## KPbBiF6 in Imm2, No. 44
r2SCAN meta-GGA results
ΔHf: -2.70 eV atom⁻¹

## La2Ru in Pnnm, No. 58
DFT (PBE) results
ΔHf: -0.24 eV atom⁻¹

## ThPd3 in Pm-3m
r2SCAN meta-GGA results
ΔHf: -0.91 eV atom⁻¹
expt.: ThPd3 (P63/mmc): formation enthalpy = -344 kJ/mol (give or take 0.033, by high-temperature direct synthesis calorimetry)

## BiCdO2Cl in C2/m, No. 12
r²SCAN+rVV10 results
total magnetic moment per atom: 0.00 μB/atom

## SnS doped to 10^18.72 cm⁻³ with thallium and grown at 400 °C with the anion chemical potential a fraction 1 of the way from the anion-poor to the anion-rich limit
HSE (33% exact exchange) defect energies in mass action results
decimal logarithm of the hole number density per cubic centimetre: 18.86
decimal logarithm of the compensation charge density in cm⁻³: 13.65
thermodynamic supersaturation: -0.163 eV

## ⅔ NC + ⅓ CF3 on the Si face of 3C-SiC(111) at +3% strain
VASP (PBE) results
reaction energy for surface grafting: 1.17 eV per site
ionization potential: 8.87 eV
E_vac − E_CBM: 7.70 eV

## AcIrInSn2 in P4/nmm, No. 129
r2SCAN meta-GGA results
total magnetic moment per atom: 0.00 μB/atom

## Au(100)|MgO|NiO|NiO at −1.5% strain
Our DFT code (r²SCAN) results
work function Φ: 4.18 eV
ordering energy: 118 meV
stress–thickness product σf·tf: -0.860 N/m
W_sep: 0.653 J m-2

## B1 cerium mononitride, (100) slab
r²SCAN+rVV10 results
workfunction: 2.00 eV

## K3Cu3As2 in R-3m
r²SCAN+rVV10 results
total magnetic moment per atom: 0.00 μB/atom

## La2AuSi in Amm2
r2SCAN meta-GGA results
total magnetic moment per atom: 0.00 μB/atom

## Th2IrN3 in Immm, no spin
r²SCAN+rVV10 results
ΔHf: -1.45 eV atom⁻¹

## Ag Σ11(113) with Sn
VASP (PBEsol) results
EGB: 0.247 J m-2
W_sep: 1.86 J m-2
segregation energy of the most weakly bound solute: -0.012 eV
GB expansion δz: 0.625 angstrom

## 0.8 µm, 1×10¹⁵ cm⁻³ doped In2AsP layer
DFT (PBEsol) results
ΔEf relative to the binaries: 5.9 meV/atom

## Pt2Au in Fd-3m, (111) surface, another cut
DFT (PBE) results
remark: perhaps lowered by a distortion
γ_surf: 0.99 J m-2

## La2GeI2 in R-3m, No. 166
HSE06 hybrid DFT results
calculated VBM–CBM gap: 0.70 eV

## Cd2As3Cl in C2/c, No. 15
r²SCAN+rVV10 results
total magnetic moment per atom: 0.00 μB/atom

## sodium thioantimonate in R3c, No. 161
r2SCAN meta-GGA results
total magnetic moment per atom: 0.00 μB/atom

## lutetium tungstate in R-3c, No. 167
r2SCAN meta-GGA results
volumetric mass density: 5.07 g/cm3
decomposition energy ΔEd (compound minus competing phases): -5 meV/atom
cohesive energy of the solid: 6.75 eV atom⁻¹

## Ni6SbTe2 in I4mm
DFT (PBEsol) results
total magnetic moment per atom: 0.00 μB/atom

## NeWS2 in P-6m2, No. 187
r²SCAN+rVV10 results
total magnetic moment per atom: 0.00 μB/atom

## CuScS2 in P3m1, No. 156
r²SCAN+rVV10 results
ΔHf: -1.51 eV atom⁻¹

## K6Zn2O5 in P4_2/mnm, No. 136
HSE06 hybrid DFT results
calculated Eg (direct): 2.83 eV

## InAlO3 in R3c
HSE06 hybrid DFT results
calculated Eg (direct): 4.12 eV